Simulation summary

## Co3IrSi4 in Pm, constrained to the IrPd3Si4 lattice
DFT-LDA results
magnetic moment: 0.0 μB/atom

## VNbHf2O8 in Cmm2, uniaxial ε_[100] = -3%, ε⊥ = 0
DFT (PBEsol) results
magnetic moment: 0.2 μB/atom

## PdCo2 in I4/mmm
DFT (PBE) results
magnetic moment: 1.2 μB/atom

## CoLaO2Te in Pmm2
r2SCAN meta-GGA results
magnetic moment: 0.6 μB/atom

## Pd2PtFe in Fm-3m
DFT (PBE) results
magnetic moment: 1.0 μB/atom

## Co2La2O3Se2 in I4/mmm, ferromagnetically ordered
DFT (PBEsol) results
magnetic moment: 0.6 μB/atom

## Mo2ZrHfO8 in C222
DFT (PBE) results
magnetic moment: 0.3 μB/atom

## Bi2MnSe4 in C2/m, (001)-plane biaxial strain: -1.5%, cell clamped out of plane
DFT (PBE) results
magnetic moment: 0.7 μB/atom

## NiPdCoFe in Pmmm, [010] axis strained uniaxially by -3%
BLYP results
magnetic moment: 1.4 μB/atom
experiment: unstrained Fe0.25Co0.25Ni0.25Pd0.25 (alloy, Fm-3m): saturation moment per atom = 1.478 μB (magnetization isotherm at 50 K)

## NiCo5Fe6 in Pmmm, [010] axis strained uniaxially by +1.6%
DFT (PBE) results
magnetic moment: 2.2 μB/atom

## CrMnSe2 in P-3m1
r2SCAN meta-GGA results
remark: not the ground state
magnetic moment: 2.1 μB/atom

## VW3S5Se3 in P3m1, (0001)-plane biaxial strain: +3%, cell clamped out of plane
rev-vdW-DF2 results
magnetic moment: 0.1 μB/atom